DFT results

Calculations on ordered InP0.5As0.5 (#31) (applied [010]–[001] shear of +0.75%) with HSE yield a computed band-gap energy of 0.9 eV. With GW (G₀W₀@PBE), we obtain for SrTiO3 (#99) a computed band-gap energy of 3.4 eV. Measurements on SrTiO3 (perovskite) find a band gap of 3.2 eV (n-type anode, band-gap light photon energy). With r²SCAN+rVV10, we obtain for ZrTiSiGe (#6) (under 3 GPa pressure) a computed band-gap energy of 0.0 eV. Calculations on Mg3Zn4O7 (#8) (ordered, space group Cm, 43% unlike pairs) with PBE+D3(BJ) yield a computed band-gap energy of 1.6 eV. With PW91, we obtain for Cs2CdSe2O6 (#166) a computed band-gap energy of 3.7 eV. Calculations on BaPb2Zr3O9 (#38) (uniaxial strain ∥ [100]: +2%) with HSE06@PBE yield a computed band-gap energy of 4.4 eV. With DFT-LDA, we obtain for ScBiFe2O6 (R3) (-4.5% biaxial strain in the (0001) plane, other dimensions held) a computed band-gap energy of 0.0 eV. With HSEsol, we obtain for Na2TiMoO6 (R3) (+3% biaxial strain in the (0001) plane) a computed band-gap energy of 3.3 eV. With SCAN, we obtain for SiGe5N8 (Pm) a computed band-gap energy of 2.8 eV. Calculations on BiSbSe3 (#11) with PBEsol0 yield a computed band-gap energy of 0.9 eV. Calculations on KLaHf2O6 (#123) with r²SCAN+D3(BJ)-ATM yield a computed band-gap energy of 4.0 eV. Calculations on LuAlO3 (#194) with HSE06@PBE yield a computed band-gap energy of 5.5 eV. With optB88-vdW, we obtain for an isolated sheet of Sn2W2MoS10 a computed band-gap energy of 0.0 eV. With r²SCAN, we obtain for SnSi7 (Amm2) a computed band-gap energy of 0.4 eV. With HSE, we obtain for K3NaCr2O8 (#164) (uniaxial strain ∥ [0001]: +3%) a computed band-gap energy of 4.4 eV. Calculations on GaBN2 (Pmm2) with rev-vdW-DF2 yield a computed band-gap energy of 2.2 eV. With DFT-LDA, we obtain for gamma-InSe (R3m) (+2% uniaxial strain along [0001]) a computed band-gap energy of 0.2 eV. Measurements on unstrained InSe (rhombohedral, R3m) find a band gap of 1.32 eV (indirect). With GLLB-SC, we obtain for WSSe (#164) (ordered, space group P-3m1, 0% unlike pairs) a computed band-gap energy of 1.2 eV. Experimentally, WSSe (P3m1) has an optical gap of 1.84 eV (film, 1 layer, photoluminescence band centre). With r²SCAN+rVV10, we obtain for Fe2Si3 (#116) a computed band-gap energy of 0.3 eV. Calculations on HfO2 (Pca21) (+2% biaxial strain in the (001) plane) with HSE06@PBE yield a computed band-gap energy of 6.3 eV. In the lab, unstrained HfO2 (phase not stated) shows a band gap of 6.0 eV. With GGA-PBEsol, we obtain for an isolated sheet of C (biaxial strain ε∥ = -1.5%) a computed band-gap energy of 0.0 eV. With GGA-PBE, we obtain for ordered Mg0.5Zn0.5Se (#156) a computed band-gap energy of 1.6 eV. With PW91, we obtain for PdCuPtSn (#216) a computed band-gap energy of 0.0 eV. Calculations on ScY3O6 (#164) with DFT-LDA yield a computed band-gap energy of 3.2 eV.